[DFT-HSE06] YCrF₆ (R3̄): calculated least direct gap = 6.04 eV
[r2SCAN+U+rVV10] K4Co7O14 (R3): calculated least direct gap = 1.44 eV
[DFT-r2SCAN] AgHgCdGaS4 (Pc): calculated least direct gap = 1.08 eV
[DFT-r2SCAN] HfRuTe (F4̄3m): calculated least direct gap = 0.49 eV
[DFT-HSE06] ScIn3O6 (Ia-3): calculated least direct gap = 3.60 eV
[r2SCAN+rVV10] Ba₇SrBi₄Rh₃IrO₂₀ (P1): calculated least direct gap = 0.53 eV
[DFT-HSE06] BaNb₂O₄ (P6₃/mmc): calculated least direct gap = 1.24 eV, calculated band gap with spin-orbit coupling = 1.25 eV
[DFT-HSE06] Na2Hf(BO3)2 (R-3): calculated least direct gap = 6.94 eV
[DFT-HSE06] Na₂W₄O₁₃ (P1̄): calculated least direct gap = 3.89 eV
[DFT-HSE06] Bi₂Nb₄O₁₃ (Cmc2₁): calculated least direct gap = 3.55 eV, calculated band gap with spin-orbit coupling = 3.47 eV
[r2SCAN+U+rVV10] Cu(NO₃)₂ (P3̄): calculated least direct gap = 2.28 eV
[HSE06+D3] Cd₂NF (I4̄2d): calculated least direct gap = 0.93 eV, density = 6.14 g/cm³; vs experimental value: Cd2NF (alloy, Fm-3m): optical gap = 2.48 eV (298 K, UV-vis diffuse reflectance)
[DFT-HSE06] Lu₂Mg₃O₆ (R3m): calculated least direct gap = 3.93 eV
[DFT-HSE06] KAc2AsTe2 (P-3m1): calculated least direct gap = 1.88 eV, calculated band gap with spin-orbit coupling = 1.25 eV
[DFT-HSE06] K₂BiS₂ (P1̄): calculated least direct gap = 2.12 eV
[DFT-HSE06] LaMgPO (P4/nmm): calculated least direct gap = 2.27 eV, density = 4.49 g/cm³, energy above competing phases = 136 meV/atom
[DFT-HSE06] Ag₂Au₄Ga₃Al₃O₁₂ (C2/m), no spin: calculated least direct gap = 1.88 eV
[DFT-HSE06] TaAsO₄ (Pmna): calculated least direct gap = 4.32 eV, calculated band gap with spin-orbit coupling = 3.75 eV
[DFT-HSE06] Se₉S₂ (C2): calculated least direct gap = 2.61 eV, calculated band gap with spin-orbit coupling = 2.50 eV, density = 3.40 g/cm³, energy above competing phases = 10 meV/atom
[DFT-r2SCAN] Hf2ON2 (Pnma): calculated least direct gap = 0.38 eV
[DFT-HSE06] InAl₃BN₅ (P2₁): calculated least direct gap = 4.46 eV, calculated band gap with spin-orbit coupling = 4.46 eV, density = 4.54 g/cm³, energy above competing phases = 187 meV/atom
[DFT-HSE06] LaIn3S6 (P21/m): calculated least direct gap = 2.02 eV, calculated band gap with spin-orbit coupling = 1.97 eV, density = 4.99 g/cm³, energy above competing phases = 44 meV/atom; vs experimental value: LaIn3S6 (orthorhombic, Pbam): density = 4.1 g/cm³ (directly measured density)
[DFT-r2SCAN] ferroelectric LiNbO₃: calculated least direct gap = 4.07 eV; vs experimental value: smallest direct gap = 4.0 eV (single crystal, 298 K, direct transition)
[DFT-HSE06] Sr₂GdOsO₆ (C2/m): calculated least direct gap = 2.35 eV
[r2SCAN+U] Cu₂Ni₂Mo₃O₁₂ (C2/c): calculated least direct gap = 1.03 eV
[DFT-HSE06] Cs₃TaTe₄ (Pnma): calculated least direct gap = 2.38 eV, calculated band gap with spin-orbit coupling = 2.28 eV
[DFT-HSE06] LiY₂I₃ (I4/mmm): calculated least direct gap = 1.19 eV
[DFT-HSE06] Mg₄B₆O₁₃ (I4̄3m): calculated least direct gap = 6.96 eV
[DFT-HSE06] Bi2ThO4Te (P4/mmm): calculated least direct gap = 1.31 eV
[DFT-HSE06] Tl5GeS4 (C2/m): calculated least direct gap = 0.25 eV
[HSEsol] Ba₈O(O₂)₇ (I4mm): calculated least direct gap = 3.61 eV, density = 5.87 g/cm³, energy above competing phases = 3 meV/atom
[DFT-HSE06] Ca₃MgCdO₅ (P1): calculated least direct gap = 4.51 eV